Au, +1% [110] uniaxial strain; PBEsol; average volume per atom: 17 Å^3/atom [lab value: unstrained Au (Fm-3m): volume 16.88 Å³/atom (293 K, diffraction)]
TiAg2 (P6/mmm); PBEsol; incompressibility: 130 GPa
Hf2TiSiO8 (I-4m2); PET-OMAD-S (machine-learned potential); aggregate shear-wave velocity VS: 3.384 km s⁻¹; Debye temperature from elastic constants: 503.3 K
TiVTaS6 (P3m1), on the lattice of TiSnTaS6; LDA; net magnetic moment μ: 0.1 μB/atom
MgCd5S2Te4 (P3m1), under 1.5 GPa; TM; average volume per atom: 30 Å^3/atom
In2SnCl2Br2 (C2/m); rVV10; mass per unit volume: 4.216 g/cc; mean NN distance: 2.973 Å; a: 16.33 Å; lattice parameter b: 4.277 Å; c-axis length: 7.192 Å; cell angle beta (conventional cell): 114.8 degrees
AlInSbBi (Pmm2), biaxially strained by -2.4% in the (010) plane, cell otherwise fixed; PBEsol; E_strain: 12.77 meV/atom; average in-plane stress (tensile positive): -2.700 GPa
AlB2-type CrB2, shear strain of +1.5% between the [1-100] and [11-20] directions; HSE06; theoretical energy band gap: 0.0 eV [lab value: unstrained CrB2 (P6/mmm): band gap 0 eV (a metal, no gap)]
MgRuSn (Pmmm); PET-OMat-S (machine-learned potential); ΔEf: -0.1 eV atom⁻¹
TaMn4Ru (F-43m), +1% biaxial strain parallel to (111); r2SCAN (remark: without LO-TO splitting); top zone-centre optical mode: 273 cm⁻¹
S (Cmme); vdW-DF-cx; average volume per atom: 23 Å^3/atom [lab value: S (Fddd): volume 25.52 Å³/atom (diffraction)]
InPbS3 (P-31m); rVV10; ΔEf: -0.4 eV atom⁻¹
HfSiO4 (I41/amd); PBEsol; incompressibility: 235 GPa
Ti6SnTe2 (P-62m); mBEEF; electronic DOS in a window of about ±0.2 eV centered on the Fermi energy: 0.938 states/eV per atom; spin polarisation of the electronic states near the Fermi level: 46.43 %; largest local spin magnetic moment μ_spin: 0.515 Bohr magnetons
Cu2GeSTe2 (Imm2), +3% [001] uniaxial strain; BEEF-vdW; average volume per atom: 25 Å^3/atom
ScMnAsO (P4/nmm), biaxially strained by +1% in the (001) plane, cell otherwise fixed; CHGNet 0.3.0 (machine-learned potential); E_strain: 1.722 meV/atom; average in-plane stress (tensile positive): 1.598 GPa
MgCdZnTeO6 (R3); r²SCAN+D3(BJ)-ATM; directional harmonic mean hole mass ⟨1/mh*⟩⁻¹: 2.382 m₀
CdZn5Se3Te3 (P3m1); PET-OMAD-S (machine-learned potential); minimum optical phonon frequency ω_min at the Γ point (imaginary modes negative): 23.49 cm⁻¹; mean κ_lat (T = 300 K): 3.063 W/(m K); κL (⊥ c, 300 K): 3.619 W/(m K); c-axis lattice thermal conductivity at room temperature: 1.952 W/(m K); lattice thermal conductivity (κxx + κyy + κzz)/3 at room temperature with one isotope per element: 3.141 W/(m K)
SrMgCu2As2 (P-3m1); r2SCAN; shear modulus (VRH average): 37.33 GPa; isotropic Young's modulus in the Voigt–Reuss–Hill (VRH) scheme: 95.28 GPa; elastic modulus C11: 173.4 GPa; elastic modulus C12: 53.90 GPa; elastic modulus C13: 35.78 GPa; elastic modulus C33: 85.47 GPa
NaTlFe2Se4 (C2); r2SCAN (remark: doubtful: it relaxed to a cell whose proportions differ from the given one's by over 8%; without LO-TO splitting); top zone-centre optical mode: 297 cm⁻¹
ZrPtNiZn (Imm2); PBEsol; electronic DOS in a window of about ±0.4 eV centered on the Fermi energy: 0.654 states/eV per atom; maximum zone-centre vibrational frequency of the computational cell: 216.2 cm⁻¹
InAlO3 (Pmn21); BLYP; average volume per atom: 17 Å^3/atom
Zr3Cu2NiGa3 (P-62m); HSE06; theoretical energy band gap: 0.0 eV
TaAgCo4 (F-43m); PET-OMat-S (machine-learned potential); minimum optical phonon frequency ω_min at the Γ point (imaginary modes negative): 123.2 cm⁻¹